crystal & space group & method & remark & mean atomic volume [Å^3/atom] & measured \\
\hline
monoclinic Ga$_{3}$AlHgSb$_{4}$Te & Pm, no. 6 & HSE & - & 30 & - \\
tetragonal Pt$_{2}$Ni$_{6}$La$_{4}$SiGe$_{7}$ & I$\bar{4}$2m, no. 121 & HISS & - & 17 & - \\
Al8N2P4SbAs & Fmm2 & PET-OMAD-S (machine-learned potential) & - & 18 & - \\
orthorhombic In$_{2}$AgCuSb$_{2}$S$_{8}$ & Imm2, no. 44 & PET-OMat-S (machine-learned potential) & - & 23 & - \\
hexagonal CuMgAs & P6$_{3}$mc, no. 186 & r2SCAN+rVV10 & - & 16 & CuMgAs (P4/nmm): volume 16.31 Å³/atom (diffraction) \\
tetragonal Ni$_{3}$CoTa$_{4}$Ti$_{8}$ & I4/mmm, no. 139 & EAM (force field) & doubtful: it relaxed to a cell whose proportions differ from the given one's by over 8% & 16 & - \\
orthorhombic LaPSe & Pnma, no. 62 & GGA-PBEsol & - & 24 & - \\
tetragonal Al$_{3}$ZnNi$_{4}$ & P4/mmm, no. 123 & GGA-PBEsol & - & 12 & - \\
hexagonal Al$_{3}$PtY$_{3}$Si$_{2}$ & P$\bar{6}$2m, no. 189 & r²SCAN & - & 19 & - \\
orthorhombic Zn$_{2}$MgCaSe$_{4}$ & Amm2, no. 38 & r²SCAN & - & 28 & - \\
Sc2ZrCoCu2Al3 & Amm2 & PET-OMat-S (machine-learned potential) & - & 16 & - \\
InGaTe3 & Cc & HSE & - & 35 & - \\
Ta3NbCo12 & Im-3m & MACE-MPA-0 (machine-learned potential) & - & 12 & - \\
Sc2Ti2Cu8InGa3 & I4/mmm & GGA-PBEsol & - & 15 & - \\
Mo3AsP2 & R32 & SevenNet-l3i5 (machine-learned potential) & - & 15 & - \\
monoclinic Pt$_{2}$NiCoZr$_{4}$ & Pm, no. 6 & MACE-MPA-0 (machine-learned potential) & - & 18 & - \\
tetragonal ordered V$_{2}$Se$_{0.25}$S$_{0.75}$ & I4mm, no. 107 & r2SCAN+D3(BJ) & - & 14 & - \\
YScCO & C2/m & r²SCAN & - & 16 & - \\
tetragonal Hg$_{2}$AgBSe$_{4}$ & I$\bar{4}$, no. 82 & r²SCAN & - & 24 & - \\
monoclinic Bi$_{3}$Sc$_{6}$Te$_{2}$S & C2/m, no. 12 & r²SCAN & - & 25 & - \\
hexagonal SnAuSc & P6$_{3}$mc, no. 186 & GGA-PBEsol & - & 21 & SnAuSc (F-43m): volume 22.04 Å³/atom (diffraction) \\
orthorhombic Sn$_{3}$Co$_{2}$Mn & Cmmm, no. 65 & SevenNet-0 (machine-learned potential) & - & 18 & - \\
tetragonal TaYGe & P4/nmm, no. 129 & r2SCAN+SOC & - & 21 & - \\
InGa3P3Sb & P3m1 & PET-OMat-S (machine-learned potential) & - & 24 & - \\